compound & space group & case & method & remark & result & lab value \\
\hline
wurtzite gallium antimonide & - & - & LDA & - & second-order elastic constant C44 25.46 GPa; polycrystalline Poisson's ratio ν (Hill average) 0.248; Vickers hardness predicted by an empirical model 4.867 GPa; speed of sound (longitudinal, polycrystalline) 4.119 km/s; polycrystalline shear wave velocity 2.383 km/s; θD from the mean sound velocity 259.3 K & GaSb (F-43m): Poisson's ratio = 0.248 (isotropic average of measured elastic constants), longitudinal speed of sound = 4.3 km/s, transverse speed of sound = 2.52 km/s, Debye temperature = 266 K (referred to 0 K); GaSb (zincblende, F-43m): hardness = 450 kgf/mm², or 4.41 GPa \\
tetragonal Ga3As2Sb & I-4m2 & - & r2SCAN & doubtful: it includes the strain energy of another functional's geometry & ΔHf -0.36 eV atom⁻¹ & - \\
rhombohedral ZrSrN2 & R-3m & under biaxial strain of -2.4% in the (0001) plane, other dimensions fixed & PBE & - & strain-induced change in total energy 21.64 meV atom⁻¹; average in-plane normal stress (+ tensile, − compressive) -10.20 GPa & - \\
orthorhombic CuAuO4 & Amm2 & at p = 2 GPa & PBE+D3(BJ) & - & unit-cell edge length a 4.447 Å; lattice constant c 9.869 Å; density 8.206 g cm⁻³; ΔV/V -2.983 % & - \\
GeSnO4 & Cmmm & - & PBEsol & - & mean atomic volume 10.8 Å³/atom & - \\
tetragonal Ni2MnCo2Fe5 & P4/mmm & -2% axial strain in the [100] direction & MEAM (force field) & - & mean atomic volume 11.6 Å³/atom & - \\
HfSn2GeO8 & Pmmm & +1.6% biaxial strain in the (100) plane & PBE0@PBE & - & computed Eg 3.60 eV & - \\
NiCo2Al6 & P4/mmm & at 4 GPa & PET-OMat-S (machine-learned potential) & - & mean atomic volume 14.5 Å³/atom & - \\